Calculated properties

According to PET-OMat-S (machine-learned potential), rhombohedral RuV$_{2}$IrO$_{6}$ (No. 146) has a volume of 10.7 Å³ per atom.
At the PET-MAD-S 1.6 (machine-learned potential) level, rhombohedral ZnCdS$_{2}$ (No. 160) shows a bulk modulus of 65 GPa.
At the RPBE level, monoclinic ZrSi$_{2}$CGe$_{2}$ (No. 8) (remark: doubtful: it includes the strain energy of another functional's geometry) shows an energy of formation of 0.14 eV per atom.
According to TPSS, Pb2SnTiO6 (Pmm2) has a computed smallest direct gap of 1.978 eV.
According to rSCAN, tetragonal lanthanum orthotantalate (No. 115) has a hole mass (harmonic mean over directions) of 2.881 m_e.
According to GGA-PBE, orthorhombic Ga$_{2}$SiO$_{5}$ (No. 62) (-1% biaxial strain in the (010) plane) has an energy relative to the unstrained cell of 2.040 meV/atom and a mean in-plane stress, positive in tension of -2.235 GPa.
According to LDA, trigonal ZnPbSeTe (No. 156) has an energy of formation of -0.29 eV per atom.
According to PBE+U, orthorhombic LiK$_{2}$Sb (No. 63) (remark: without LO-TO splitting) has a top optical phonon of 435 cm⁻¹.
At the GGA-PBE level, cubic CdCo$_{3}$N (No. 221) shows a density of states within about 0.2 eV of the Fermi level of 0.866 states/eV per atom, a spin polarisation near the Fermi level of -60.21 % and a largest spin moment on one atom of 1.194 μB.
According to GGA-PBEsol, GeSiN2O (Cc) has a volume of 13.0 Å³ per atom.
According to GGA-PBEsol, Sc4InYN6 (Cm) has a volume of 12.0 Å³ per atom.
At the GGA-PBE level, cubic RbCs$_{3}$ (No. 225) (-1% biaxial strain in the (111) plane) shows a volume of 107.0 Å³ per atom.
According to GGA-PBE, monoclinic Ti$_{3}$HfO$_{8}$ (No. 8) (-1.5% biaxial strain in the (001) plane) has a longest distance from Ti to its first shell of neighbours of 1.983 Å and a strain normal to the (001) plane of 1.891 %.
At the GGA-PBEsol level, trigonal AlBaSiH (No. 156) (-0.8% biaxial strain in the (0001) plane) shows a lattice constant a of 4.265 Å, a lattice constant c of 5.106 Å, a density of 3.992 g/cm³, a mean distance to the nearest neighbour of 2.132 Å, a shortest distance from H to its first shell of neighbours of 1.747 Å and a longest distance from H to its first shell of neighbours of 1.747 Å. As measured, unstrained AlBaSiH (P3m1) has a = 4.309 Å (powder).
At the PET-OMat-S (machine-learned potential) level, trigonal Al$_{2}$GaIn$_{3}$N$_{6}$ (No. 156) shows a bulk modulus of 144 GPa.
According to LDA, tetragonal Al$_{7}$Ni (No. 139) (+3.6% biaxial strain in the (001) plane) has a volume of 15.3 Å³ per atom.
According to SevenNet-0 (machine-learned potential), rhombohedral OsNbLi$_{2}$O$_{6}$ (No. 146) (-0.8% biaxial strain in the (0001) plane) has an energy relative to the unstrained cell of 0.712 meV/atom and a mean in-plane stress, positive in tension of -1.332 GPa.
At the SevenNet-0 (machine-learned potential) level, rhombohedral CuSbOS (No. 160) shows a shear modulus (Hill average) of 8.28 GPa, a Young's modulus (Hill average) of 23.52 GPa, an elastic constant C11 of 132.2 GPa, an elastic constant C12 of 123.2 GPa, an elastic constant C13 of 8.41 GPa and an elastic constant C33 of 40.51 GPa.
According to LDA, hexagonal WPF (No. 187) (at 3 GPa) has a density of states within about 0.2 eV of the Fermi level of 0.857 states/eV per atom.
According to GGA-PBE, Hf3GeO8 (P-43m) has a lattice constant a of 5.060 Å, a density of 9.432 g/cm³, a mean distance to the nearest neighbour of 1.970 Å, a shortest distance from Hf to its first shell of neighbours of 2.087 Å and a longest distance from Hf to its first shell of neighbours of 2.348 Å.
According to HSE06@PBE, GeHfO4 (P-3m1) (at 2 GPa) has a computed band gap of 4.39 eV.
At the r²SCAN level, cubic ZnPt$_{3}$O$_{4}$ (No. 223) shows a volume of 11.8 Å³ per atom.
According to RPBE, trigonal carborundum (No. 156) has a hole mass (harmonic mean over directions) of 0.571 m_e. Experiment gives SiC (α, P63mc) a hole mass of 1 m_e (weighted average).
According to GGA-PBE, hexagonal IrMn$_{3}$ (No. 194) has a lattice constant a of 5.167 Å, a lattice constant c of 4.041 Å, a density of 12.69 g/cm³, a mean distance to the nearest neighbour of 2.460 Å, a shortest distance from Mn to its first shell of neighbours of 2.425 Å and a longest distance from Mn to its first shell of neighbours of 2.742 Å. Experiment gives IrMn3 (L12 (AuCu3 type), Pm-3m) a density of 11070 kg/m³.
According to r²SCAN, HfZrW2Mo2 (Imm2) (at 6 GPa) has a density of states within about 0.2 eV of the Fermi level of 0.441 states/eV per atom.
At the PET-MAD-S 1.6 (machine-learned potential) level, monoclinic Bi$_{3}$AgNa$_{2}$S$_{6}$ (No. 12) (remark: doubtful: the cell is unstable against strain in DFT) shows a shear modulus (Hill average) of 17.13 GPa, a Young's modulus (Hill average) of 45.96 GPa, a Poisson's ratio (Hill average) of 0.342, a longitudinal speed of sound in a polycrystal of 3.518 km/s, a transverse speed of sound in a polycrystal of 1.725 km/s and an elastic Debye temperature of 201.7 K.
According to GGA-PBE, cubic palladium monosilicide (No. 221) (at 1.5 GPa) has a density of states within about 0.2 eV of the Fermi level of 0.366 states/eV per atom and a mean Fermi velocity of 8.823 10⁵ m/s.
At the GGA-PBE level, monoclinic PtMnS$_{2}$ (No. 12) shows a mean distance from the Pt site to its 6 nearest neighbours of 2.561 Å.
According to GGA-PBEsol, B3Al2P3As2 (Imm2) has a volume of 15.6 Å³ per atom.
At the GGA-PBEsol level, orthorhombic Ti$_{2}$GeSi$_{3}$ (No. 21) (-0.75% uniaxial strain along [001]) shows a computed band gap of 0.00 eV.
According to PBE0@PBE, orthorhombic Cs$_{5}$Cl$_{3}$Br$_{2}$ (No. 65) (+1% uniaxial strain along [010]) has a computed band gap of 6.81 eV.
According to r²SCAN, thortveitite-type cadmium pyrovanadate (-3.6% biaxial strain in the (001) plane) has a lattice constant a of 6.805 Å, a lattice constant b of 8.737 Å, a lattice constant c of 5.196 Å, a density of 4.808 g/cm³, a mean distance to the nearest neighbour of 1.805 Å and a shortest distance from O to its first shell of neighbours of 1.704 Å. Experiment gives Cd2V2O7 (C2/m) a = 7.079, c = 4.976 Å (powder X-ray diffraction, on the paper's own axes).